First-principles data

zircon-type holmium orthovanadate by DFT-r2SCAN -> ΔEf -3.3 eV atom⁻¹
AgCd₈Zn₃Te₁₂ [P1] by DFT-r2SCAN -> ΔEf -0.5 eV atom⁻¹
Cu₂ZnSiTeSe₃ [Cm] by DFT-HSE06 -> ΔEf -0.5 eV atom⁻¹
delafossite CuScO2 [R-3m] by r2SCAN+rVV10 -> ΔEf -2.6 eV atom⁻¹
Cu₃SbSe₄ [Pmn2₁] by DFT-r2SCAN -> ΔEf -0.2 eV atom⁻¹ [experiment: Cu3SbSe4 (I-42m): formation enthalpy = -178 kJ/mol (at 298 K, by electromotive force measurements)]
Mo₂Ga₂C [P-3m1] by DFT-r2SCAN -> ΔEf 0.0 eV atom⁻¹
MgRhO3 [P21/m] by DFT-r2SCAN -> ΔEf -1.7 eV atom⁻¹
Y₃Te₂ [C2/m] by r2SCAN+rVV10 -> ΔEf -1.1 eV atom⁻¹
Sr₃AlAs₃ [Cmce] by r2SCAN+rVV10 -> ΔEf -1.3 eV atom⁻¹
CaCu5-type YNi₅ by DFT-r2SCAN -> ΔEf -0.3 eV atom⁻¹ [experiment: formation enthalpy = -204.6 kJ/mol, or -0.3534 eV/atom (298 K, experimental value quoted from Pasturel et al.)]
CaVSiO₅ [C2/c] by DFT-HSE06 -> ΔEf -3.0 eV atom⁻¹
HfNb₂C₂ [Immm] by DFT-r2SCAN -> ΔEf -0.7 eV atom⁻¹
NiGaAl [F-43m] by DFT-PBEsol -> ΔEf -0.4 eV atom⁻¹
NiVO4 [Cmcm] by DFT-r2SCAN -> ΔEf -1.8 eV atom⁻¹
Y₅CuTe₄ [I4/m] by DFT-r2SCAN -> ΔEf -1.3 eV atom⁻¹
Li₂CdSiSe₄ [I-4] by r2SCAN+rVV10 -> ΔEf -0.9 eV atom⁻¹
Y₃GeN₂ [P6₃/mmc] by r2SCAN+rVV10 -> ΔEf -1.6 eV atom⁻¹
MgAgSb [F-43m] by DFT-r2SCAN -> ΔEf -0.3 eV atom⁻¹
Tl₂Cu₂SnTe₄ [Fmm2] by r2SCAN+rVV10 -> ΔEf -0.2 eV atom⁻¹
ordered CuMg₀.₁₂₅Zn₁.₈₇₅AlS₄ [I-4] by B3LYP -> ΔEf -1.1 eV atom⁻¹
CdBeTe₂ [I-42d] by r2SCAN+rVV10 -> ΔEf -0.5 eV atom⁻¹
ThNiCu [Pmma] by DFT-r2SCAN -> ΔEf -0.3 eV atom⁻¹
Sc₄In₂C [I4/mmm] by DFT-r2SCAN -> ΔEf -0.5 eV atom⁻¹
Sc₃PdAl₃Si₂ [P-62m] by r2SCAN+rVV10 -> ΔEf -0.8 eV atom⁻¹
Sr₂PdAl [R3m] by optB86b-vdW -> ΔEf -0.5 eV atom⁻¹
Zr₆Rh₇Ga₁₆ [Fm-3m] by DFT-r2SCAN -> ΔEf -0.7 eV atom⁻¹
DyPt₄P₃ [P4/mmm] by DFT-r2SCAN -> ΔEf -0.7 eV atom⁻¹
Ba₇Cd(O₂)₈ [Cm], ISPIN = 1 by PBE0 -> ΔEf -1.7 eV atom⁻¹
suzukiite (BaVSi₂O₇) by r2SCAN+U -> ΔEf -3.1 eV atom⁻¹
Mn₅Fe₅Ga₂ [C2/m] by DFT-r2SCAN -> ΔEf 0.0 eV atom⁻¹
CaSn₄Te₅ [I4/mmm] by rev-vdW-DF2 -> ΔEf -0.6 eV atom⁻¹
Ca₃HoPd₄ [P4/mmm] by DFT-r2SCAN -> ΔEf -0.8 eV atom⁻¹